Computed values

| Compound | Space group | Case | Functional | Remark | Result | observed |
|---|---|---|---|---|---|---|
| Pt2Si | I4/mmm | at 3 GPa | DFT-PBEsol | without LO-TO splitting | highest zone-center phonon frequency 351 cm⁻¹ | - |
| cubic aluminum arsenide | - | -2.25% (001) biaxial strain | GFN1-xTB (tight binding) | - | volume 21 Å³ per atom | unstrained AlAs (F-43m): volume 22.67 Å³/atom (diffraction) |
| β-strontium disilicide | I4_1/amd | - | DFT-PBEsol | - | lattice constant a 4.387 Å; lattice constant c 13.74 Å; density 3.614 g/cm³; mean distance to the nearest neighbour 2.599 Å | a = 4.438, c = 13.83 Å, density 3.51 g/cm³ (α-ThSi2 type, high-pressure high-temperature synthesised form, X-ray diffraction) |
| CsCl-type AgCd | - | - | DFT-PBEsol | - | density of states within about 0.2 eV of the Fermi level 0.250 states/eV per atom; mean Fermi velocity 14.60 10⁵ m/s; Drude plasma energy (mean over directions) 9.243 eV; resistivity times mean free path, ρλ (mean over directions) 8.860 10⁻¹⁶ Ω m² | - |
| SiSn | P6_3mc | +1.5% (0001) biaxial strain | DFT-PBEsol | - | energy relative to the unstrained cell 5.052 meV/atom; mean in-plane stress, positive in tension 1.981 GPa | - |
| HfNbC | R3m | - | DFT-PBEsol | - | density of states within about 0.2 eV of the Fermi level 0.646 states/eV per atom; mean Fermi velocity 3.890 10⁵ m/s; shear modulus (Hill average) 50.82 GPa; Young's modulus (Hill average) 139.6 GPa; elastic constant C11 331.5 GPa; elastic constant C12 118.2 GPa | - |
| GeSi3 | Fmm2 | -1% [100] uniaxial strain | DFT-PBEsol | - | transverse speed of sound in a polycrystal 3.759 km/s; elastic Debye temperature 447.2 K | - |
| LiCu3 | Pm-3m | - | DFT-PBEsol | - | longitudinal speed of sound in a polycrystal 4.832 km/s; transverse speed of sound in a polycrystal 2.473 km/s; elastic Debye temperature 365.9 K | - |
| 3C-gallium(III) phosphide | - | -0.75% (001) biaxial strain | DFT-PBE | - | hole mass (harmonic mean over directions) 0.216 m_e | unstrained GaP (F-43m): hole mass 0.6 m_e (single value) |
| ZnCdTe2 | P-4m2 | - | PET-OMAD-S (machine-learned potential) | - | elastic constant C44 24.39 GPa; Poisson's ratio (Hill average) 0.314; longitudinal speed of sound in a polycrystal 3.389 km/s; transverse speed of sound in a polycrystal 1.765 km/s; elastic Debye temperature 187.1 K | - |
| RuAg | R-3m | - | DFT-PBEsol | without LO-TO splitting | highest zone-center phonon frequency 229 cm⁻¹ | - |
| beta-lithium antimonide | - | - | MS2 | - | mean electron effective mass 0.36 electron masses | - |
| gallium sesquisulfide | C2/m | - | DFT-r2SCAN | - | density 4.018 g/cm³; mean distance to the nearest neighbour 2.302 Å; lattice constant a 15.68 Å; lattice constant b 3.635 Å; lattice constant c 7.002 Å; β of the conventional cell 102.6 ° | Ga2S3 (Cc): density 3.65 g/cm³ (298 K) |
| berndtite (tin(IV) sulfide) | P-3m1 | -2% (0001) biaxial strain | optB86b-vdW | - | volume 22 Å³ per atom | - |
| rock-salt rubidium fluoride | Fm-3m | - | SCAN | - | volume 22 Å³ per atom | volume 22.43 Å³/atom (diffraction) |
| Os | P63/mmc | at 6 GPa | DFT-PBE | - | resistivity times mean free path, ρλ (in the basal plane) 6.412 10⁻¹⁶ Ω m²; resistivity times mean free path, ρλ (along c) 4.341 10⁻¹⁶ Ω m² | - |
| AgPdSn2 | P-3m1 | - | MACE-MPA-0 (machine-learned potential) | - | elastic constant C44 24.33 GPa; Poisson's ratio (Hill average) 0.386 | - |
| scheelite-type BaWO4 | I41/a | - | DFT-PBEsol | - | density 6.481 g/cm³; mean distance to the nearest neighbour 1.948 Å; lattice constant a 5.614 Å; lattice constant c 12.53 Å; mean distance from the Ba site to its 8 nearest neighbours 2.732 Å | density 6.35 g/cm³ (tetragonal), a = 5.65, c = 12.725 Å (tetragonal) |
| lithium metaarsenate | R-3c | - | RPBE | - | calculated smallest direct gap 2.667 eV | - |
| B2 AuZn | - | +1% [111] uniaxial strain | DFT-PBE | - | density of states within about 0.2 eV of the Fermi level 0.237 states/eV per atom; mean Fermi velocity 15.35 10⁵ m/s; Drude plasma energy (mean over directions) 9.435 eV; Drude plasma energy (in the basal plane) 9.405 eV; Drude plasma energy (along c) 9.495 eV; resistivity times mean free path, ρλ (mean over directions) 8.404 10⁻¹⁶ Ω m² | - |
| TaSiC2 | P3m1 | - | DFT-PBEsol | - | resistivity at 300 K 67 μΩ cm | - |
| TiSiC2 | R3m | +0.75% (0001) biaxial strain | DFT-PBE | - | volume 12 Å³ per atom | - |
| IrRhAl2 | P4/mmm | - | DFT-PBE | - | volume 14 Å³ per atom | - |
| B2 ScAg | Pm-3m | - | DFT-PBEsol | - | density of states within about 0.2 eV of the Fermi level 0.837 states/eV per atom; mean Fermi velocity 4.460 10⁵ m/s; Drude plasma energy (mean over directions) 5.011 eV; resistivity times mean free path, ρλ (mean over directions) 10.27 10⁻¹⁶ Ω m² | - |